| Formula | Symmetry | Case | Theory | Volume [Å³/atom] | experimental value |
|---|---|---|---|---|---|
| CuBiSe2 | R3m | - | DFT (PBE) | 27.8 | - |
| RhCu3Al8 | C2 | - | DFT (PBE) | 15.1 | - |
| nickel germanide (NiGe) | F-43m | - | DFT (PBEsol) | 18.0 | NiGe (Pnma): volume 13.40 Å³/atom (diffraction) |
| ZrMoCN | P3m1 | - | rev-vdW-DF2 | 11.7 | - |
| scandium aluminate (ScAlO3) | I4/mcm | - | DFT-LDA | 9.1 | ScAlO3 (Pnma): volume 9.30 Å³/atom (293 K, diffraction) |
| WMo3S6Se2 | Cm | - | r²SCAN+D3(BJ) | 18.5 | - |
| RuNiAl2 | P4/mmm | +3% biaxial strain in the (001) plane | PET-OMat-S (machine-learned potential) | 13.4 | - |
| perovskite-type rubidium niobate | Amm2 | -4.5% isotropic strain within the (001) plane | DFT (PBE) | 13.7 | unstrained RbNbO3 (Amm2): volume 13.63 Å³/atom (300 K, diffraction) |
| HfZr4N5 | I4/m | under uniaxial strain of -1% in the [001] direction | DFT-LDA | 11.5 | - |
| Li2ZrF6 | P-31m | -0.5% biaxial strain in the (0001) plane | SCAN | 10.8 | unstrained Li2ZrF6 (P-31m): volume 11.09 Å³/atom (diffraction) |
| tungsten trisulfide (WS3) | P6/mmm | - | PET-OMAD-S (machine-learned potential) | 27.0 | - |
| ThGa2 | P6/mmm | - | PET-OMat-S (machine-learned potential) | 22.4 | volume 22.17 Å³/atom (diffraction) |
| chalcopyrite copper indium telluride | - | -0.75% isotropic strain within the (100) plane | SevenNet-l3i5 (machine-learned potential) | 31.1 | unstrained CuInTe2 (I-42d): volume 29.33 Å³/atom (diffraction) |
| Ti2PtNiSi2 | P21/m | - | DFT (PBEsol) | 13.7 | - |
| NbPt2Si3 | Pmc21 | - | DFT-LDA | 14.9 | - |
| Ti4AgCu3 | Amm2 | +2% isotropic strain within the (001) plane | DFT (PBE) | 15.4 | - |